Computed values

Fe2IrZn [P4/mmm, No. 123] by WC -> magnetic moment per atom 1.47 Bohr magnetons per atom
PdNi2Ga [P4/mmm, No. 123] by DFT-LDA -> magnetic moment per atom 0.16 Bohr magnetons per atom
CrMn2Ni [Fm-3m, No. 225], ε_biax = +3.6% in the (001) plane by DFT (PBEsol) (remark: doubtful) -> magnetic moment per atom 1.04 Bohr magnetons per atom
Pt7Ni [Fm-3m], +2% biaxial strain in the (001) plane, other dimensions held by r2SCAN+rVV10 (remark: doubtful) -> magnetic moment per atom 0.44 Bohr magnetons per atom
CaCrMnP2 [I-4m2], +3% biaxial strain in the (100) plane, other dimensions held by r2SCAN meta-GGA -> magnetic moment per atom 0.92 Bohr magnetons per atom
LiTlMoF6 [P312, No. 149] by DFT (PBEsol) -> magnetic moment per atom 0.22 Bohr magnetons per atom
MnPb2 [I4/mcm, No. 140], +3% shear deformation between [110] and [001] by DFT (PBEsol) -> magnetic moment per atom 0.00 Bohr magnetons per atom
Pt8NiAu [P4/m, No. 83] by DFT (PBEsol) (remark: doubtful) -> magnetic moment per atom 0.15 Bohr magnetons per atom
Ba4MnZn3Ge4 [I-42m, No. 121] by HSEsol -> magnetic moment per atom 0.39 Bohr magnetons per atom
SrCuFeB2 [I-4m2, No. 119] by r2SCAN meta-GGA -> magnetic moment per atom 0.18 Bohr magnetons per atom
Mg2OsRuO8 [P2, No. 3] by r2SCAN+rVV10 -> magnetic moment per atom 0.16 Bohr magnetons per atom
Mg4Mn4Sn2SiGe [Imm2, No. 44] by DFT (PBEsol) -> magnetic moment per atom 0.69 Bohr magnetons per atom
Ba2VO4 [I4/mmm, No. 139], ε_biax = +2% in the (100) plane by r2SCAN meta-GGA -> magnetic moment per atom 0.14 Bohr magnetons per atom
Ta3Ti2N5 [P-6m2, No. 187] by HSE06 hybrid DFT -> magnetic moment per atom 0.19 Bohr magnetons per atom
FeRhNi [I4mm, No. 107] by MN15-L -> magnetic moment per atom 1.52 Bohr magnetons per atom
FeGe2 [I4/mcm] by r2SCAN meta-GGA -> magnetic moment per atom 0.56 Bohr magnetons per atom
AgCr4NiS8 [F-43m, No. 216], at the lattice parameters of AgCr4NiSe8 by r2SCAN meta-GGA (remark: doubtful: the run may have ended in a false, metastable or unconverged electronic or spin state) -> magnetic moment per atom 0.96 Bohr magnetons per atom
BaMnGe [P4/nmm] by PBEsol+SOC -> magnetic moment per atom 1.18 Bohr magnetons per atom
Sc3CoNi2 [P4/mmm, No. 123] by PBEsol+SOC -> magnetic moment per atom 0.04 Bohr magnetons per atom
V2Pd5Pt [I4/mmm, No. 139] by WC (remark: not the ground state) -> magnetic moment per atom 0.30 Bohr magnetons per atom
CuMnAs [P4/nmm, No. 129] by WC (remark: not the ground state) -> magnetic moment per atom 0.92 Bohr magnetons per atom
EuC2 [I4/mmm, No. 139] by PBEsol+U+SOC -> magnetic moment per atom 2.26 Bohr magnetons per atom [experimental value: EuC2 (C2/c): saturation moment per atom 2.233 μB (ceramic, 2.5 K, vibrating sample magnetometry up to 14 T)]
corundum V2O3 by mBEEF -> magnetic moment per atom 0.80 Bohr magnetons per atom
ScCo4Zn [F-43m, No. 216], +4.5% axial strain in the [111] direction by r2SCAN+rVV10 -> magnetic moment per atom 0.96 Bohr magnetons per atom